First-principles data

## elpasolite Rb2KFeF6
PBEsol results
a-axis lattice constant: 8.858 Å
density: 3.630 g/cm3
mean nearest-neighbour (NN) spacing: 2.236 Å
measured: a = 8.869 Å (single crystal, 293 K, single-crystal X-ray diffraction)

## Na6LiCuS4 (#12)
PBEsol results
density: 2.091 g/cm3
mean nearest-neighbour (NN) spacing: 2.482 Å
a-axis lattice constant: 13.64 Å
b-axis length: 6.824 Å
length of lattice vector c: 6.309 Å
∠(a, c) of the conventional cell: 114.4 °

## ErZn (Pm-3m), on the lattice of LaZn
CHGNet 0.3.0 (machine-learned potential) results
remark: without LO-TO splitting
highest-frequency Γ mode without LO–TO splitting: 63 1/cm

## NbSi6C5Ge2 (#160)
GFN1-xTB (tight binding) results
volume: 14.9 A^3/atom

## Pt2Mo-type VNi2 (#71), at p = 1.5 GPa
MEAM (force field) results
remark: doubtful: it relaxed to a cell whose proportions differ from the given one's by over 8%
volume: 12.1 A^3/atom
measured: VNi2 (Immm) at ambient pressure: volume = 11.57 Å³/atom (diffraction)

## ordered MoS0.5SeTe0.5 (#11), +2.4% equibiaxial strain in (001)
vdW-DF-cx results
harmonic average of the effective mass of holes over crystal directions: 0.911 mₑ

## Mn2Cr2Ta2O9 (#15)
r2SCAN results
magnetization M: 1.20 μ_B/atom

## Zn2GeSiN4 (Pc)
mBJ results
harmonic average of the effective mass of holes over crystal directions: 0.901 mₑ

## cubic BaSnO3 (Pm-3m), at 6 GPa
PET-OMat-S (machine-learned potential) results
volume: 14.1 A^3/atom
measured: BaSnO3 (Pm-3m) at ambient pressure: volume = 13.87 Å³/atom (diffraction)

## α-PbO2-type TiO2
PBE0 results
calculated E_g (direct): 4.914 eV
measured: TiO2 (anatase, I41/amd): smallest direct gap = 3.98 eV (experiment quoted from earlier work)

## HgZn2O3 (#146), +1.2% equibiaxial strain in (0001)
PBEsol results
E_strained − E_unstrained: 1.446 meV/atom
average in-plane normal stress (+ tensile, − compressive): 1.600 GPa

## L11 PtCu, +1% equibiaxial strain in (0001)
SCAN results
remark: doubtful
density of electronic states g(E) within roughly 0.2 eV on either side of the Fermi level: 0.407 states/eV per atom

## Ag6V2O7 (P2/c)
PBE+U results
volume: 15.8 A^3/atom

## LaAgAl3 (#107)
PET-MAD-S 1.6 (machine-learned potential) results
ΔH_f: -0.47 eV atom⁻¹

## TiAlO3 (#155)
SevenNet-0 (machine-learned potential) results
K_0: 202 GPa

## Mn3PtAu2Sb3 (#156), constrained to the Mn3PtNi2Sb3 lattice
PBEsol results
density of electronic states g(E) within roughly 0.2 eV on either side of the Fermi level: 0.429 states/eV per atom
DOS spin polarization near E_F: -26.47 %
maximum site-projected spin moment: 3.841 Bohr magnetons

## Ba2SnTiO6 (#123), +1.6% equibiaxial strain in (001)
rigid-ion Morse (force field) results
E_strained − E_unstrained: 5.325 meV/atom
average in-plane normal stress (+ tensile, − compressive): 3.864 GPa

## AuAg4 (#166)
PBE results
volume: 17.8 A^3/atom

## NbWMo2S8 (#25)
GFN1-xTB (tight binding) results
remark: doubtful: it relaxed to a cell whose proportions differ from the given one's by over 8%
volume: 17.1 A^3/atom

## beta-CrPO4, (001)-plane biaxial strain: +3%, cell clamped out of plane
PBEsol results
remark: not the ground state
magnetization M: 0.50 μ_B/atom

## LiSbS2 (C2/c), +1% biaxial strain in the (100) plane
MACE-MPA-0 (machine-learned potential) results
volume: 21.8 A^3/atom

## InBN2 (Pmn21)
PBEsol results
calculated E_g (direct): 1.121 eV

## ordered Mg0.5Zn0.5Cl2 (#65)
PBEsol+D3(BJ) results
harmonic average of the effective mass of holes over crystal directions: 1.323 mₑ

## WSeTe, sheet, +4.5% biaxial strain in its plane
PBEsol results
remark: without LO-TO splitting
highest-frequency Γ mode without LO–TO splitting: 265 1/cm